Simulation summary

We ran SCAN on Si2C3 (I-4m2) (at 5 GPa) and found that its computed E_g is 1.49 eV. When PtNi2Co3 (P4/mmm) is calculated with vdW-DF-cx, the computed E_g is 0.00 eV. We ran r2SCAN+D3(BJ) on 1T-TiSe2 (P-3m1) (uniaxial [1-100] strain of +1.2%) and found that its mean atomic volume is 21.9 Å3/atom. As measured, unstrained TiSe2 (P-3m1) has a volume of 21.80 Å³/atom (diffraction). When TaMoCo6 (P4/mmm) is calculated with MACE-MPA-0 (machine-learned potential) (remark: without LO-TO splitting), the highest Γ-point phonon frequency is 240 cm-1.